formula	symmetry	case	method	remark	result	experimental value
ordered Mg0.5Zn0.5O	R-3m, #166	gold replacing zinc, 6.25% Au doping, in-plane biaxial strain of -1.5%, (0001) orientation (pseudocubic {111})	GGA-PBEsol	-	calculated widest DOS gap near the Fermi level EF 1.040 eV; calculated HOMO-LUMO energy gap ΔEHL 0.000 eV	Mg0.5Zn0.5O (alloy, P63mc): band gap 4.5 eV (film)
ordered ZnSe0.4Te0.6	Cm, #8	-	HSE06@PBE	-	calculated widest DOS gap near the Fermi level EF 1.446 eV; calculated HOMO-LUMO energy gap ΔEHL 1.446 eV	-
ordered MgSn0.5Si0.5N2	I-4, #82	neutral magnesium antisite on the silicon site, calculated in a cell of 32 atoms	PW91	doubtful: a missing or small moment may come from starting with too little spin, or none	calculated widest DOS gap near the Fermi level EF 2.555 eV; calculated HOMO-LUMO energy gap ΔEHL 0.000 eV	-
chalcopyrite magnesium silicon nitride	-	neutral nitrogen self-interstitial, calculated in a cell of 32 atoms	r²SCAN	-	calculated widest DOS gap near the Fermi level EF 1.355 eV; calculated HOMO-LUMO energy gap ΔEHL 1.355 eV	undoped MgSiN2 (wurtzite-type superstructure, orthorhombic, Pna21): band gap 5.6 eV (powder, X-ray absorption and emission spectroscopy)
MgCdZn2O4	Amm2	Ga substituting for Cd, 1 in 4	LDA	-	calculated widest DOS gap near the Fermi level EF 0.993 eV; calculated HOMO-LUMO energy gap ΔEHL 0.000 eV	-
ordered AlAs0.5Sb0.5	R3m, #160	silicon replacing antimony, 25% Si doping	GGA-PBE	-	calculated widest DOS gap near the Fermi level EF 0.469 eV; calculated HOMO-LUMO energy gap ΔEHL 0.000 eV	-
Ge9Si5	Cm, #8	-	GFN1-xTB (tight binding)	-	calculated widest DOS gap near the Fermi level EF 0.273 eV; calculated HOMO-LUMO energy gap ΔEHL 0.273 eV	-
C2Na2Pd	P-3m1, #164	iridium replacing palladium, substituted fraction x = 1/6	rSCAN	doubtful	calculated widest DOS gap near the Fermi level EF 0.201 eV	undoped C2Na2Pd (P-3m1): smallest direct gap 2.09 eV (powder, diffuse reflectance)